Computed values

- Li3Cr2VO6 (C2/m): r2SCAN+U computed E_g (direct) 1.57 eV
- RaMnO(BO3) (Pnma): r2SCAN+U+rVV10 (remark: the magnetic order is undecided) site magnetic moment (max.) 3.28 μB, magnetization 0.51 T, E(lowest non-FM order) − E(FM) 0.0 meV per magnetic atom
- NiCo3O3F2 (P3m1): r2SCAN+rVV10 magnetic moment per atom 0.11 μ_B/atom
- LuCu5S4 (P21/m): DFT-PBE crystal density 5.97 g/cm3, energy above the lowest-energy combination of other phases 56 meV per atom, cohesive energy of the solid 3.97 eV per atom; vs experimental value: LuCu5S4 (hexagonal Cu5RTe4 type): density 5.77 g/cm³ (direct density measurement)
- ZnMnO2 (Pmn21): r2SCAN+U mean atomic volume 12.6 Å^3/atom
- Ta8NiSe (P4/nmm): r2SCAN+rVV10 computed energy gap 0.00 eV
- Fe3Ir3Ga2 (P4/mmm): DFT-r2SCAN formation energy from the elements -0.31 eV per atom
- K2CoGaO4 (C2): r2SCAN+U site magnetic moment (max.) 2.76 μB, magnetization 0.00 T, E(lowest non-FM order) − E(FM) -229 meV per magnetic atom
- VNS4 (P-1): r2SCAN+rVV10 site magnetic moment (max.) 1.01 μB, magnetization 0.00 T, E(lowest non-FM order) − E(FM) -147 meV per magnetic atom
- HgCl (I4/mmm): r2SCAN+rVV10 mean atomic volume 26.8 Å^3/atom; vs experimental value: volume 27.35 Å³/atom (diffraction)
- Re3Se4Cl (P-1), start: r²SCAN: G₀W₀@r2SCAN minimum direct G0W0 band gap (r2SCAN starting point) 2.11 eV, E_g,dir − E_g (G0W0 on r2SCAN) 0.19 eV
- Tb3ScS6 (C2): DFT-r2SCAN crystal density 4.75 g/cm3, energy above the lowest-energy combination of other phases 42 meV per atom
- Mn3Ni3Ga2 (P-6m2): DFT-r2SCAN mean atomic volume 12.6 Å^3/atom
- maricite-type NaMnPO4: DFT-r2SCAN formation energy from the elements -2.38 eV per atom
- Cu2As2O7 (C2/m): DFT-PBEsol formation energy from the elements -0.95 eV per atom
- Ag2Cu7O8 (Pmmm): DFT-r2SCAN mean atomic volume 11.4 Å^3/atom
- K2PtH6 (Fm-3m): DFT-r2SCAN mean atomic volume 14.8 Å^3/atom
- MgAl2Se4 (R-3m): DFT-PBE formation energy from the elements -0.96 eV per atom
- KFeO2 (I-42d): r2SCAN+rVV10 magnetic moment per atom 0.00 μ_B/atom
- SiH3Br (Cmc21): CCSD(T) on pairs of molecules (with Hartree-Fock, MP2 and D4 for the rest) coupled-cluster CCSD(T) lattice energy E_latt 37.7 kJ mol⁻¹
- RbRaTeI (F-43m): DFT-r2SCAN mean atomic volume 50.5 Å^3/atom
- Li2CaC (R-3m): DFT-r2SCAN formation energy from the elements 0.41 eV per atom
- Zr2As (P63/mmc): DFT-r2SCAN site magnetic moment (max.) 0.06 μB, magnetization 0.06 T, magnitude of the spin polarisation P at the Fermi energy 46 %, E(lowest non-FM order) − E(FM) 3 meV per magnetic atom
- Li2NpO3 (Cmmm): DFT-r2SCAN formation energy from the elements -2.79 eV per atom